Computed values

## WReRuGa [F-43m]
DFT (PBE) results
V/N: 14.8 Å³/atom

## Li5Ti3O8 [R-3m]
r2SCAN+U results
V/N: 8.9 Å³/atom

## BrCl [P-1]
r2SCAN+rVV10 results
V/N: 28.9 Å³/atom

## Li2BaSi [Pmmn]
HSE06 hybrid DFT results
V/N: 24.5 Å³/atom
measured: volume 25.00 Å³/atom (diffraction)

## cotunnite-type ZrO2 [Pnma]
HSE06 hybrid DFT results
V/N: 10.0 Å³/atom
measured: ZrO2 (P21/c): volume 11.72 Å³/atom (diffraction)

## AgCuBr4 [P42/m]
r2SCAN+rVV10 results
V/N: 31.3 Å³/atom

## ErPtZn [Pnma]
r2SCAN meta-GGA results
V/N: 18.9 Å³/atom

## U9B2N9 [Cmmm], nonmagnetic calculation
r2SCAN meta-GGA results
V/N: 13.4 Å³/atom

## CeRuGa [C2/m]
r2SCAN meta-GGA results
V/N: 20.2 Å³/atom

## Cs2HfSe3 [Cmcm], nonmagnetic calculation
DFT (PBE) results
V/N: 38.5 Å³/atom

## LaGdO3 [P-3m1]
r2SCAN meta-GGA results
V/N: 15.3 Å³/atom

## LiAl2SbO6 [R3]
r2SCAN meta-GGA results
V/N: 9.5 Å³/atom

## Li3Si [Cm]
DFT (PBE) results
V/N: 15.9 Å³/atom

## (S4)(PF6)2 [P-1]
r2SCAN+D4 results
V/N: 14.0 Å³/atom

## NbFeCo [Cmcm]
r2SCAN meta-GGA results
V/N: 13.5 Å³/atom

## In2ZrBr6 [P4/mnc]
r2SCAN+rVV10 results
V/N: 31.4 Å³/atom

## PbF3 [P42/mcm]
r2SCAN meta-GGA results
V/N: 15.9 Å³/atom

## Na6(C2)(CN2)2 [Fmmm]
r2SCAN meta-GGA results
V/N: 13.6 Å³/atom

## NbReO4 [I41md]
r2SCAN meta-GGA results
V/N: 11.3 Å³/atom

## KNaMn2O4 [P21/m]
r2SCAN+U+rVV10 results
V/N: 11.9 Å³/atom

## CaLu2O2F4 [P-3m1]
HSE06 hybrid DFT results
V/N: 12.9 Å³/atom

## Pd2F5 [C2]
r2SCAN meta-GGA results
V/N: 13.3 Å³/atom

## LiAlSeBr2 [Cc]
r2SCAN meta-GGA results
V/N: 27.4 Å³/atom

## Gd3O2NH2 [R3m]
DFT (PBE) results
V/N: 13.6 Å³/atom

## IrAsI [P-3m1]
r2SCAN+D3 results
V/N: 23.9 Å³/atom

## LiFeSn [P4/nmm]
DFT (PBEsol) results
V/N: 16.3 Å³/atom

## U4TiC3 [R-3m]
r2SCAN meta-GGA results
V/N: 14.5 Å³/atom

## PbI2 [C2/m]
DFT (PBE) results
V/N: 54.2 Å³/atom
measured: PbI2 (R-3m): volume 41.84 Å³/atom (diffraction)

## MoAs2P6 [C2/m]
r2SCAN meta-GGA results
V/N: 19.1 Å³/atom

## CuInI2 [I4/mcm]
HSE06 hybrid DFT results
V/N: 31.8 Å³/atom

## RbLaHf2O6 [R3]
HSEsol results
V/N: 13.7 Å³/atom

## BeO [Cmc21]
r2SCAN meta-GGA results
V/N: 6.9 Å³/atom
measured: BeO (P63mc): volume 6.90 Å³/atom (diffraction)